First-principles data

When NbCrAlC (space group P-6m2) (+2.4% biaxial strain in the (11-20) plane) is calculated with AM05, the density of states within about 0.2 eV of the Fermi energy is 0.723 states/eV per atom. When PbMoCSn (space group P3m1) is calculated with LDA (remark: doubtful: it includes the strain energy of another functional's geometry), the ΔEf is 0.82 eV per atom. When LaNbSe4 (space group I41/a, No. 88) (-1% biaxial strain in the (001) plane) is calculated with optB88-vdW, the calculated energy band gap is 0.72 eV. When CuLi2Sb (space group Fm-3m, No. 225) is calculated with SCAN, the density of states within about 0.2 eV of the Fermi energy is 0.314 states/eV per atom and the avg. Fermi velocity vF is 6.962 10⁵ m/s. When MnFePtNi (space group Pmmm, No. 47) (+3% uniaxial strain along [001], other dimensions held) is calculated with GGA-PBEsol, the net magnetization is 0.00 μB/atom. When Fe5CoPtNi (space group P4/mmm, No. 123) (-0.8% uniaxial strain along [010]) is calculated with GGA-PBE, the net magnetization is 1.92 μB/atom. We ran GFN1-xTB (tight binding) on Sn2Ge5Si5 (space group P3m1) and found that its minimum optical phonon frequency ω_min at the Γ point (imaginary modes negative) is 22.85 cm-1. We ran MS2 on AuAlF4 (space group Cmmm, No. 65) and found that its calculated minimum direct band gap is 1.007 eV. We ran r²SCAN on BaPbZr2O6 (space group Amm2, No. 38) (at 12 GPa) and found that its average volume per atom is 13.8 Å3/atom. When LuRu3B2 (space group P6/mmm) is calculated with r²SCAN, the average volume per atom is 12.9 Å3/atom. Experiment gives it a volume of 12.88 Å³/atom (diffraction). We ran rSCAN on Au2Cl3 (space group R-3c, No. 167) and found that its density of states within about 0.2 eV of the Fermi energy is 0.850 states/eV per atom. We ran GGA-PBE on Sc3InN4 (space group P-43m) (+1% biaxial strain in the (111) plane) and found that its calculated energy band gap is 2.11 eV.